{"compound": "NiSnO3", "space_group": "R-3", "method": "HSE06", "calculated smallest valence-to-conduction band separation at the same k-point [eV]": 3.39}
{"compound": "RuP4", "space_group": "#15", "method": "HSE06", "calculated smallest valence-to-conduction band separation at the same k-point [eV]": 2.02, "expt.": "RuP4 (r, CdP4 type, P21/c): band gap 0.38 eV (powder, 300 to 500 K, thermal gap, twice the resistivity activation energy, resistivity vs temperature)"}
{"compound": "Cu2CdSiSe4", "space_group": "Pmn21", "method": "HSE06", "calculated smallest valence-to-conduction band separation at the same k-point [eV]": 1.57}
{"compound": "WCs2Se2S2", "space_group": "#62", "method": "HSE06", "calculated smallest valence-to-conduction band separation at the same k-point [eV]": 2.51}
{"compound": "orthorhombic V2O5", "space_group": "#59", "method": "HSE06", "calculated smallest valence-to-conduction band separation at the same k-point [eV]": 3.63, "expt.": "smallest direct gap 2.3 eV (powder, diffuse reflectance)"}
{"compound": "LaNb3O6", "space_group": "P6322", "method": "HSE06", "calculated smallest valence-to-conduction band separation at the same k-point [eV]": 2.33, "calculated electronic band gap E_g with SOC included [eV]": 2.14, "theoretical density [g/cm3]": 6.34, "E_compound − E_competing phases [meV/atom]": -60}
{"compound": "CdAg2SiO4", "space_group": "#82", "method": "HSE06", "calculated smallest valence-to-conduction band separation at the same k-point [eV]": 2.22}
{"compound": "NbInO3", "space_group": "#160", "method": "r2SCANh", "calculated smallest valence-to-conduction band separation at the same k-point [eV]": 1.28, "calculated electronic band gap E_g with SOC included [eV]": 0.66, "theoretical density [g/cm3]": 5.72, "E_compound − E_competing phases [meV/atom]": 70}
{"compound": "MoWZnO6", "space_group": "#102", "method": "HSE06", "calculated smallest valence-to-conduction band separation at the same k-point [eV]": 2.20}
{"compound": "Er3Li8Na3O10", "space_group": "#15", "method": "HSE06", "remark": "4f levels left out", "calculated smallest valence-to-conduction band separation at the same k-point [eV]": 6.41}
{"compound": "NbOI2", "space_group": "#5", "method": "r2SCAN+D4", "calculated smallest valence-to-conduction band separation at the same k-point [eV]": 1.14}
{"compound": "Cu4TlRbCs2Ge4Se12", "space_group": "#103", "method": "HSE06", "calculated smallest valence-to-conduction band separation at the same k-point [eV]": 2.25, "theoretical density [g/cm3]": 4.60, "E_compound − E_competing phases [meV/atom]": 31}
{"compound": "CdCaSi", "space_group": "#216", "method": "HSE06", "calculated smallest valence-to-conduction band separation at the same k-point [eV]": 1.50}
{"compound": "AlGa2ZnLaP4O", "space_group": "#160", "method": "HSE06", "calculated smallest valence-to-conduction band separation at the same k-point [eV]": 1.90, "theoretical density [g/cm3]": 4.26}
{"compound": "AgMgBeAlTe4", "space_group": "Pc", "method": "HSE06", "calculated smallest valence-to-conduction band separation at the same k-point [eV]": 2.88, "calculated electronic band gap E_g with SOC included [eV]": 2.63, "theoretical density [g/cm3]": 4.83, "E_compound − E_competing phases [meV/atom]": 20}
{"compound": "KAlH4", "space_group": "Pnma", "method": "HSE06", "calculated smallest valence-to-conduction band separation at the same k-point [eV]": 6.17}
{"compound": "SnTiHfO6", "space_group": "#14", "method": "HSE06", "calculated smallest valence-to-conduction band separation at the same k-point [eV]": 4.55}
{"compound": "CaScTaNbO3N3", "space_group": "R3", "method": "HSE06", "calculated smallest valence-to-conduction band separation at the same k-point [eV]": 3.71, "calculated electronic band gap E_g with SOC included [eV]": 3.51, "theoretical density [g/cm3]": 6.17, "E_compound − E_competing phases [meV/atom]": 114}
{"compound": "Ti3SnO8", "space_group": "Immm", "method": "HSE06", "calculated smallest valence-to-conduction band separation at the same k-point [eV]": 3.39}
{"compound": "Mo3MnZnO8", "space_group": "#186", "method": "r2SCAN+U", "calculated smallest valence-to-conduction band separation at the same k-point [eV]": 2.14}
{"compound": "InMn3O6", "space_group": "#206", "method": "HSE06", "calculated smallest valence-to-conduction band separation at the same k-point [eV]": 2.73}
{"compound": "RhYTe", "space_group": "#216", "method": "HSE06", "calculated smallest valence-to-conduction band separation at the same k-point [eV]": 0.97}
{"compound": "BeSiN2", "space_group": "#115", "method": "HSE06", "calculated smallest valence-to-conduction band separation at the same k-point [eV]": 4.92}
{"compound": "HfCrAsO6", "space_group": "#163", "method": "r2SCAN+U", "calculated smallest valence-to-conduction band separation at the same k-point [eV]": 2.82, "calculated electronic band gap E_g with SOC included [eV]": 2.72}